Computed values

TaCoCu4 in F-43m, on the lattice of TaIrCu4; LDA; magnetization M 0.0 Bohr magnetons per atom
rhombohedral Mn₂InSbO₆ in R3; PBEsol (remark: not the ground state); magnetization M 1.0 Bohr magnetons per atom
tetragonal MnCo₂CuN in P4/mmm; r2SCAN+rVV10; magnetization M 1.3 Bohr magnetons per atom
hexagonal CaRu₃SnGe in P6̄m2; r2SCAN; magnetization M 0.4 Bohr magnetons per atom
WCo3AlCu in I4/mmm; LDA; magnetization M 0.1 Bohr magnetons per atom
tetragonal TmBi₂O₄Br in P4/mmm; PBEsol+U; magnetization M 0.2 Bohr magnetons per atom
triclinic MnCr₂Se₄ in P1̄; HSEsol (remark: doubtful); magnetization M 0.0 Bohr magnetons per atom
tetragonal CaFe₂Si₂ in I4/mmm, +2% uniaxial strain along [100], other dimensions held; HSE12; magnetization M 1.2 Bohr magnetons per atom
wolframite-type NiMoO4 in P2/c; LDA (remark: not the ground state); magnetization M 0.3 Bohr magnetons per atom
hexagonal NdHI₂ in P6₃/mmc, +1.5% shear strain between [11-20] and [0001]; MS-PBEl; magnetization M 0.8 Bohr magnetons per atom
cubic NbNi₃ in Pm3̄m; LDA; magnetization M 0.0 Bohr magnetons per atom
tetragonal MnGaGe in P4/nmm, +2.25% shear strain between [110] and [001]; PBEsol+SOC; magnetization M 0.7 Bohr magnetons per atom [observed: unstrained MnGaGe (P4/nmm): saturation moment per atom = 0.5533 μB (4.2 K, saturation magnetization)]